Simulation summary

Task: estimate the PBE result for AlIn2N3 [I-4m2, No. 119].
Answer: volume 14.0 Å³ per atom

In experiments on BaFCl (P4/nmm), the volume is 23.25 Å³/atom (diffraction).
Task: estimate the r2SCAN result for matlockite-type BaFCl [P4/nmm, No. 129].
Answer: volume 23.3 Å³ per atom

Task: estimate the PBE result for NbHf3N4 [C2/m, No. 12] (+2.4% biaxial strain in the (010) plane).
Answer: volume 12.0 Å³ per atom

Task: estimate the PET-OMAD-S (machine-learned potential) result for ordered ZnS0.75Se0.25 [P3m1, No. 156].
Answer: volume 20.0 Å³ per atom

Task: estimate the PBE+U result for NiZn2Ta2O8 [C2/c].
Answer: volume 11.5 Å³ per atom

As measured, unstrained C (P63/mmc) has a volume of 5.66 Å³/atom (diffraction).
Task: estimate the SevenNet-0 (machine-learned potential) result for hexagonal diamond (C) (+1.6% biaxial strain in the (0001) plane).
Answer: volume 5.9 Å³ per atom

In the lab, unstrained TiBaO3 (Pm-3m) shows a volume of 13.61 Å³/atom (diffraction).
Task: estimate the optB88-vdW result for cubic perovskite TiBaO3 (-0.75% biaxial strain in the (001) plane).
Answer: volume 13.0 Å³ per atom

Task: estimate the PET-OMAD-S (machine-learned potential) result for SnAl2Ga2O8 [C2/m, No. 12].
Answer: volume 11.0 Å³ per atom

Experimentally, CuTi (P4/nmm) has a volume of 14.22 Å³/atom (diffraction).
Q: What does PBEsol give for B11 CuTi?
A: The volume is 13.9 Å³ per atom.

Q: What does PBEsol give for Ga6InAs7 [R3m, No. 160] (+0.8% biaxial strain in the (11-20) plane)?
A: The volume is 23.7 Å³ per atom.

Task: estimate the PBE result for GeZrO3 [Amm2] (at 1.5 GPa).
Answer: volume 14.3 Å³ per atom

Q: What does optB88-vdW give for HfSeS [P-3m1, No. 164] (+3% biaxial strain in the (0001) plane)?
A: The volume is 24.6 Å³ per atom.

Task: estimate the PBEsol result for TiRuCN [P63mc, No. 186].
Answer: volume 10.1 Å³ per atom

Task: estimate the r2SCAN result for ordered Sn0.25Si0.75 [P3m1, No. 156] (at 1 GPa).
Answer: volume 23.3 Å³ per atom

Q: What does PBE give for Cu4Ir2FeDy2 [R-3m, No. 166]?
A: The volume is 16.3 Å³ per atom.

Task: estimate the MACE-MPA-0 (machine-learned potential) result for Cu4KSe3 [P4/mmm, No. 123].
Answer: volume 20.4 Å³ per atom

Task: estimate the PBEsol result for ZnCd5S5Se [P2, No. 3] (-1.5% uniaxial strain along [001]).
Answer: volume 24.2 Å³ per atom

Q: What does PBE give for Al4CuPt [P4/mmm, No. 123] (at 2 GPa)?
A: The volume is 16.9 Å³ per atom.

Q: What does PET-OMat-S (machine-learned potential) give for ordered InP0.875As0.125 [Fmm2, No. 42]?
A: The volume is 26.8 Å³ per atom.

Task: estimate the PBEsol result for SnCdSiGeO7 [P1, No. 1].
Answer: volume 12.5 Å³ per atom

Task: estimate the MACE-MPA-0+D3(BJ) (machine-learned potential) result for LuYO3 [P21/m, No. 11].
Answer: volume 13.0 Å³ per atom

Q: What does PET-MAD-S 1.6 (machine-learned potential) give for Sn2Ge3 [Cm] (+0.75% biaxial strain in the (001) plane)?
A: The volume is 28.0 Å³ per atom.

Experimentally, CuSr2O3 (Immm) has a volume of 14.54 Å³/atom (diffraction).
Q: What does PET-OMat-S (machine-learned potential) give for CuSr2O3 [Immm, No. 71]?
A: The volume is 14.9 Å³ per atom.

Task: estimate the rev-vdW-DF2 result for WTa [Cmmm, No. 65] (-1.2% biaxial strain in the (001) plane).
Answer: volume 16.6 Å³ per atom